First-principles data

Cs₂HgClBr₃ (Immm) by LDA -> electron band mass 0.53 mₑ
KNa₂H₂F (Amm2) by r2SCAN -> formation energy from the elements -1.12 eV atom⁻¹
La₃SnO (Pm3̄m) by r2SCAN -> bulk modulus B_0 75 GPa
rhombohedral KNbO3 (R3m) by PBEsol -> formation energy from the elements -2.65 eV atom⁻¹; vs observed: KNbO3 (orthorhombic perovskite, Amm2): formation enthalpy -1336 kJ/mol (powder, 298 K, oxide melt solution calorimetry with thermochemical cycle)
Li₂AuAs (Cmcm) by PBEsol -> softest optical mode frequency at q = 0 (negative if unstable) 37.51 cm-1
PbHg2TeSSe (P21), on the lattice of CdHg2TeSSe by r2SCAN (remark: without LO-TO splitting) -> highest phonon wavenumber at q = 0 (without LO–TO splitting) 317 cm-1
InGa₂Te₂Se (Cm), (001) in-plane biaxial strain of -3% by HISS+SOC -> calculated VBM–CBM gap 1.89 eV
cubic manganese hexafluorozirconate, (001) in-plane biaxial strain of +1%, no out-of-plane cell relaxation by PBEsol+U -> maximum spin magnetic moment on a single atom 4.701 μB
Fe₆PbSi (P4/mmm) by r2SCAN (remark: doubtful: it relaxed to a cell whose proportions differ from the given one's by over 8%) -> net magnetic moment μ 1.95 Bohr magnetons per atom
PoAlGaO₄ (I4̄m2) by r2SCAN -> calculated smallest valence-to-conduction band gap at the same k-point 1.412 eV
1T-PtSe2 (P-3m1) by r2SCAN+rVV10 -> volume per atom 21.2 Å^3/atom; vs observed: volume 20.18 Å³/atom (diffraction)
Ta2Nb2CN (P3m1), +2% biaxial strain in the (0001) plane by HSE06 -> volume per atom 13.9 Å^3/atom
WO₃ (tungsten trioxide) (P4/nmm), shear strain of +3% between the [001] and [110] directions by PBEsol -> calculated smallest valence-to-conduction band gap at the same k-point 0.573 eV; vs observed: unstrained WO3 (P21/c): smallest direct gap 3.5 eV (direct optical gap, photoelectrochemical)
Mg2Sc4Pd3Zn3 (Imm2) by PBEsol -> calculated VBM–CBM gap 0.00 eV
HfZrCSb (P63mc) by r2SCAN+rVV10 -> volume per atom 17.6 Å^3/atom
Na₂Ge₂O₅ (sodium digermanate) (C2/m), using the Na₂Ti₂O₅ cell parameters by PBE0 -> calculated smallest valence-to-conduction band gap at the same k-point 3.247 eV